First-principles data

Crystal & Symmetry & Case & Theory & Remark & Result & observed \\
\hline
Al2 Hf2 O7 & C2/m & - & r2SCAN+D3(BJ)-ATM & - & hole effective mass (harmonic mean over directions) 1.669 m_0 & - \\
SrPdAs & P63/mmc & - & r²SCAN & - & atomic volume 23.8 Å³ per atom & - \\
TiFeCoSi & F-43m & -0.75% biaxial strain in the (001) plane & LDA & - & calculated bandgap energy 0.00 eV & - \\
Bi1 Hg1 O1 Se1 & C2 & - & GGA-PBEsol & - & enthalpy of formation -0.66 eV per atom & - \\
Al1 Ga3 N3 P1 & P3m1 & - & HSE & - & density of electronic states g(E) within roughly 0.2 eV on either side of the Fermi level 0.038 states/eV per atom; arithmetic mean of the Voigt and Reuss shear moduli 80.34 GPa; Hill-averaged Young's modulus 204.7 GPa; elastic constant C11 255.5 GPa; elastic constant C12 99.50 GPa; elastic constant C13 81.39 GPa & - \\
Hf1 N1 Zr3 & Pm-3m & - & GGA-PBEsol & - & atomic volume 18.2 Å³ per atom & - \\
Cd1 Te4 Zn3 & Pmm2 & - & LDA & - & calculated bandgap energy 0.76 eV & - \\
Cd5STe4 & Imm2 & - & SCAN+rVV10 & - & enthalpy of formation -0.49 eV per atom & - \\
Al1 Hg1 Sc2 & Fm-3m & - & GGA-PBEsol & - & atomic volume 20.1 Å³ per atom & - \\
Cl2 Pt1 Te1 & P-1 & - & HISS & - & calculated bandgap energy 1.86 eV & - \\
Ba1 La1 O5 Zr2 & P4/mmm & - & MS1 & - & density of electronic states g(E) within roughly 0.2 eV on either side of the Fermi level 0.198 states/eV per atom & - \\
La2OSeF2 & R-3m & - & HSE & - & calculated bandgap energy 3.73 eV & - \\
Ga1 K1 S4 Sn1 & I-4 & - & GGA-PBEsol & - & Debye temperature (elastic) 197.4 K & - \\
As1 Cd1 Ga1 S1 & R3m & -1% (0001) biaxial strain & HSE12 & - & calculated bandgap energy 1.75 eV & - \\
Se4 Te1 Zn5 & I-4m2 & - & HSE & without LO-TO splitting & maximum zone-center phonon frequency (no LO-TO splitting) 235 cm^-1 & - \\
CuAsS2 & Pnma & - & HSE & - & calculated bandgap energy 1.06 eV & - \\
Au1 Ba2 P2 Pd1 & P-6m2 & under an applied pressure of 2 GPa & GGA-PBEsol & - & minimum optical phonon frequency ω_min at the Γ point (imaginary modes negative) 65.21 cm^-1 & - \\
Cu2 Ge1 Mn1 Se4 & I-42m & - & PBEsol+DMFT & - & calculated bandgap energy 0.52 eV & Cu2 Ge1 Mn1 Se4 (Pmn21): band gap 1.48 eV \\
Au1 Ba1 Sn1 & Imm2 & - & GGA-PBEsol & without LO-TO splitting & maximum zone-center phonon frequency (no LO-TO splitting) 139 cm^-1 & - \\
Sn1 V1 & R-3m & using the SiSn cell parameters & r²SCAN & - & magnetic moment 0.81 Bohr magnetons per atom & - \\
Al1 B1 Ga2 Sb4 & I-42m & - & r²SCAN & - & electron band mass 0.25 m_0 & - \\
Fe3 Pd1 Pt2 & P4/mmm & - & PBEsol+DMFT & - & highest long-lived on-site d-electron moment in the paramagnetic (PM) phase 2.739 μB; maximum instantaneous local moment of a d shell 2.908 μB & - \\
As1 Ga4 N2 P1 & I-42m & - & optB88-vdW & without LO-TO splitting & maximum zone-center phonon frequency (no LO-TO splitting) 469 cm^-1 & - \\
Al6 In1 N7 & R3m & - & GGA-PBEsol & - & atomic volume 11.1 Å³ per atom & - \\